Computed values

With r²SCAN, we obtain for orthorhombic silicon disulfide (-2.25% strain along the [010] axis, no transverse cell relaxation) a theoretical lowest direct band-gap energy E_dir of 3.296 eV.
With PBEsol, we obtain for indium aluminum nitride (In2AlN3) (I-4m2) a theoretical lowest direct band-gap energy E_dir of 0.478 eV.
Calculations on CaAl2HfO6 (R32) with HSE06 yield a theoretical lowest direct band-gap energy E_dir of 5.502 eV.
Calculations on a two-dimensional structure of hafnium nitride iodide with LDA yield a theoretical lowest direct band-gap energy E_dir of 2.069 eV.
Calculations on a two-dimensional structure of Mo2SSe3 (uniaxial strain εxx = +1%, x ∥ shortest lattice vector) with GFN1-xTB (tight binding) yield a theoretical lowest direct band-gap energy E_dir of 1.297 eV.
With rev-vdW-DF2, we obtain for cesium copper bismuth chloride (Cs2CuBiCl6) (Fm-3m) (fixed Cs2CuInCl6 cell) a theoretical lowest direct band-gap energy E_dir of 1.749 eV.
Calculations on Li8HfO6 (R-3) (+3.6% biaxial strain in the (0001) plane) with HSE06@PBE yield a theoretical lowest direct band-gap energy E_dir of 6.842 eV.
Calculations on rutile titanium dioxide (P4_2/mnm) (+3% strain along the [001] axis, no transverse cell relaxation) with LDA yield a theoretical lowest direct band-gap energy E_dir of 1.697 eV. When unstrained TiO2 (rutile, P42/mnm) is measured, the smallest direct gap is 3.2 eV.
Calculations on PbSnCS (R3m) with r²SCAN+rVV10 (remark: doubtful: the gap is so narrow that the bands may be crossed or inverted) yield a theoretical lowest direct band-gap energy E_dir of 0.642 eV.
Calculations on Zn4S3Se (P3m1) (-2% axial strain in the [11-20] direction) with HSE06@PBE yield a theoretical lowest direct band-gap energy E_dir of 2.624 eV.
With HSE06, we obtain for barium zirconium titanium oxide (Ba2ZrTiO6) (Fm-3m) (at 7.5 GPa) a theoretical lowest direct band-gap energy E_dir of 3.940 eV.
With HSE06@PBE, we obtain for orthorhombic silicon diselenide (Ibam) ((100) in-plane biaxial strain of -0.5%) a theoretical lowest direct band-gap energy E_dir of 2.830 eV.
With GW (G0W0@PBEsol), we obtain for cubic SrTiO3 (Pm-3m) (-4.5% biaxial strain in the (111) plane, other dimensions held) a theoretical lowest direct band-gap energy E_dir of 3.715 eV. In the lab, unstrained SrTiO3 (cubic perovskite, Pm-3m) shows a smallest direct gap of 3.75 eV.
Calculations on In7P5As2 (R3m) with LAK yield a theoretical lowest direct band-gap energy E_dir of 1.097 eV.
Calculations on SnGeTe2 (Cm) with B3PW91 yield a theoretical lowest direct band-gap energy E_dir of 0.990 eV.
Calculations on beta-germanium nitride (P6_3/m) with PBE0@PBE yield a theoretical lowest direct band-gap energy E_dir of 4.370 eV.
Calculations on tin platinum sulfide (SnPtS4) (P-3m1) with rev-vdW-DF2 yield a theoretical lowest direct band-gap energy E_dir of 1.312 eV.
Calculations on CaH2O2 (P-3m1) ((0001) in-plane biaxial strain of +3%) with HSE06 yield a theoretical lowest direct band-gap energy E_dir of 5.680 eV.
With PW91, we obtain for zinc telluride ((110) in-plane biaxial strain of -2%) a theoretical lowest direct band-gap energy E_dir of 1.049 eV. Experimentally, unstrained ZnTe (F-43m) has a band gap of 2.26 eV.
Calculations on GeBi4Te7 (P-3m1) with optB88-vdW yield a theoretical lowest direct band-gap energy E_dir of 0.456 eV. In the lab, it shows a band gap of 0.21 eV (electrical resistivity).
Calculations on PbCdSSe (R3m) with PBEsol yield a theoretical lowest direct band-gap energy E_dir of 1.542 eV.
Calculations on BSbO4 (I4_1/amd) with LDA (VWN) yield a theoretical lowest direct band-gap energy E_dir of 1.700 eV.
Calculations on tantalum niobium selenide (TaNbSe5) (Pmm2) with PBE0@PBE yield a theoretical lowest direct band-gap energy E_dir of 2.322 eV.
With mBJ, we obtain for BaPbTi2O6 (Amm2) a theoretical lowest direct band-gap energy E_dir of 3.167 eV.
With HSE06@PBE, we obtain for epsilon-indium monoselenide (P-6m2) a theoretical lowest direct band-gap energy E_dir of 0.888 eV. Experimentally, it has a band gap of 1.31 eV (4 K, near-band-edge photoluminescence peak).
Calculations on ilmenite-type manganese metagermanate (R-3) (-3.6% axial strain in the [0001] direction) with HSE06 yield a theoretical lowest direct band-gap energy E_dir of 3.498 eV and a largest on-site spin moment of 4.561 Bohr magnetons. Experiment gives MnGeO3 (R-3) an ordered moment of 4.6 μB (for Mn, at 4.2 K, by neutron diffraction, on a powder).
Calculations on rock-salt barium telluride with HSEsol yield a theoretical lowest direct band-gap energy E_dir of 2.691 eV.
Calculations on Cd3ZnSe2Te2 (Cm) (-1% axial strain in the [001] direction) with HSE06@PBE yield a theoretical lowest direct band-gap energy E_dir of 1.221 eV.
Calculations on ScNbO4 (P-4m2) (at 6 GPa) with GW (G0W0@PBE) yield a theoretical lowest direct band-gap energy E_dir of 3.384 eV. When ScNbO4 (monoclinic wolframite-type, P2/c) at ambient pressure is measured, the band gap is 4.8 eV (powder, UV-vis diffuse reflectance).
With PBE, we obtain for ramsdellite manganese dioxide (Pnma) ((001) in-plane biaxial strain of +3%) a theoretical lowest direct band-gap energy E_dir of 0.841 eV. Measurements on unstrained MnO2 (P42/mnm) find a band gap of 0.26 eV (powder).
Calculations on magnesium zinc oxide (MgZnO2) (R-3m) ((0001) in-plane biaxial strain of -2.4%) with HSE06@PBE yield a theoretical lowest direct band-gap energy E_dir of 5.019 eV. Measurements on MgZnO2 (alloy, P63mc) find a band gap of 4.5 eV (film).
Calculations on Rb2N2O3Se2S (Pm) with HSE06@PBE yield a theoretical lowest direct band-gap energy E_dir of 2.124 eV.